DFT results

With DFT (PBEsol), we obtain for rock-salt vanadium mononitride (No. 225) (constrained to the VO lattice) an electronic density of states near the Fermi level (within about 0.2 eV) of 0.841 states/eV per atom, a GH of 159.3 GPa, an aggregate Young's modulus Y (VRH) of 404.1 GPa, a C11 of 573.5 GPa, a C12 of 149.7 GPa and a C44 of 131.4 GPa. Measurements on VN (Fm-3m) find a C11 of 533 GPa (film, line-focus acoustic microscopy) and a C44 of 133 GPa (film, line-focus acoustic microscopy). Measurements on VN (cubic, Fm-3m) find a C12 of 121 GPa (epitaxial single-crystal film on MgO(001), 1.2 um thick, SAW velocity directional variation). Measurements on unstrained VN (NaCl type, Fm-3m) find a shear modulus of 142 GPa and a Young's modulus of 357 GPa.
With rSCAN, we obtain for WZ gallium(III) arsenide (remark: without LO-TO splitting) a highest phonon wavenumber at q = 0 (without LO–TO splitting) of 272 1/cm. Experimentally, GaAs (P63mc) has a highest zone-centre phonon of 267 cm⁻¹ (nanostructure, Raman scattering at room temperature).
With DFT (PBE), we obtain for In2NS (R-3m) an electronic density of states near the Fermi level (within about 0.2 eV) of 0.247 states/eV per atom and a mean Fermi velocity ⟨vF⟩ of 9.183 10⁵ m/s.
With PET-OMat-S (machine-learned potential), we obtain for IrCo2Ni (P4/mmm) (remark: not the ground state) a compression modulus of 154 GPa.
With DFT (PBE), we obtain for D022-TiGa3 (+0.8% biaxial strain parallel to (100)) a cell volume per atom of 16.2 A^3/atom. Experiment gives unstrained TiGa3 (I4/mmm) a volume of 15.75 Å³/atom (diffraction).
With DFT (r2SCAN), we obtain for monoclinic Ca2InVO6 (No. 12) a largest single-site spin moment (m_max) of 0.000 Bohr magnetons.
With rev-vdW-DF2, we obtain for monoclinic MnRuP2 (No. 11) (-3% biaxial strain parallel to (100)) a cell volume per atom of 11.9 A^3/atom.
With PET-MAD-S 1.6+D3(BJ) (machine-learned potential), we obtain for demicheleite-(Cl) (bismuth sulfide chloride) (No. 62) (+1% uniaxial strain parallel to [010]) an energy relative to the unstrained structure of 0.416 meV/atom and a uniaxial normal stress (compression negative) of 0.533 GPa.
Calculations on orthorhombic Sm4FeNi2Si8 (No. 25) with DFT (PBE) yield a ΔHf of -0.72 eV per atom.
Calculations on W3MoC4 (Amm2) with DFT (PBE) yield a ΔHf of -0.20 eV per atom.
Calculations on monoclinic NiAs2 (nickel diarsenide) (No. 15) with DFT (PBE) yield a computed lowest direct bandgap of 0.518 eV. As measured, NiAs2 (β, rammelsbergite, marcasite type, Pnnm) has a band gap of 0.05 eV (ceramic, thermal gap, approximate, from data at 400-500 K, resistivity vs temperature).
With DFT (PBEsol), we obtain for ThO2 (Fm-3m) a mh* (harmonic average over directions) of 1.189 m0.
Calculations on a sheet of CdSnO2 with DFT-LDA (remark: doubtful) yield a conduction band minimum below the vacuum level of 3.19 eV.
With PET-OMat-S (machine-learned potential), we obtain for ZrHfN2 (Pmmn) a lowest zone-center optical phonon frequency (negative if imaginary) of 128.9 1/cm.
Calculations on triclinic Hf3ZrSe8 (No. 2) with PBE+D3(BJ) yield a ΔHf of -1.34 eV per atom.
Calculations on cubic ZnFeCo4S8 (No. 216) with DFT (PBE) yield a net magnetic moment μ of 0.28 μ_B/atom.
With PET-OMAD-S (machine-learned potential), we obtain for Cu6SnSb (Pmm2) (-1.5% uniaxial strain along [001]) an energy relative to the unstrained structure of 0.783 meV/atom and a uniaxial normal stress (compression negative) of -1.128 GPa.
Calculations on hexagonal Na6CS (No. 187) (constrained to the Na6CSe lattice) with DFT (PBE) yield an electronic density of states near the Fermi level (within about 0.2 eV) of 0.243 states/eV per atom.
Calculations on AlB2-type yttrium diboride (+1.6% biaxial strain parallel to (0001)) with DFT (PBEsol) (remark: without LO-TO splitting) yield a highest phonon wavenumber at q = 0 (without LO–TO splitting) of 592 1/cm.
With PET-OMAD-S+D3(BJ) (machine-learned potential), we obtain for hexagonal Al2SeS (No. 187) a lowest zone-center optical phonon frequency (negative if imaginary) of -92.02 1/cm.
With MACE-MPA-0 (machine-learned potential), we obtain for cubic Si3N4 (silicon nitride) (No. 220) (constrained to the Ge3N4 lattice) a lowest zone-center optical phonon frequency (negative if imaginary) of 259.5 1/cm.
Calculations on rhombohedral Sn3Ge3N8 (No. 166) with DFT (PBEsol) yield a mh* (harmonic average over directions) of 0.682 m0.
With GFN1-xTB (tight binding), we obtain for tetragonal SnSi3Ge4 (No. 115) (+1.6% uniaxial strain parallel to [001]) a cell volume per atom of 24.3 A^3/atom.
Calculations on trigonal In2AlNAs2 (No. 156) (at 4.5 GPa) with DFT-LDA yield a cell volume per atom of 20.0 A^3/atom.
With WC, we obtain for tetragonal Fe2Co2N (No. 123) (at 10 GPa) a net magnetic moment μ of 1.48 μ_B/atom.
Calculations on orthorhombic SrCaTi2O6 (No. 65) with DFT (r2SCAN) yield a computed lowest direct bandgap of 2.580 eV.
Calculations on hexagonal Pt2Si (diplatinum silicide) (No. 194) (at 3 GPa) with DFT (PBE) (remark: doubtful) yield a c of 6.220 angstrom.
With PET-OMAD-S (machine-learned potential), we obtain for tetragonal Zn3SnTe4 (No. 123) a ΔHf of -0.17 eV per atom.
With SevenNet-l3i5 (machine-learned potential), we obtain for tetragonal RbKCd2F6 (No. 123) a GH of 22.67 GPa, an aggregate Young's modulus Y (VRH) of 59.90 GPa, a C11 of 106.0 GPa, a C12 of 30.94 GPa, a C13 of 30.60 GPa and a C33 of 105.9 GPa.
Calculations on WO3 (P4/nmm) with DFT (PBEsol) (remark: doubtful) yield a mh* (harmonic average over directions) of 1.652 m0.
With DFT (PBEsol), we obtain for tetragonal Nb2Cu (No. 123) (constrained to the Ga2Cu lattice) a Debye temperature ΘD from the average sound velocity of 288.7 K.
With r2SCAN+rVV10, we obtain for tetragonal CoSbO4 (No. 119) (remark: doubtful) a largest single-site spin moment (m_max) of 1.654 Bohr magnetons.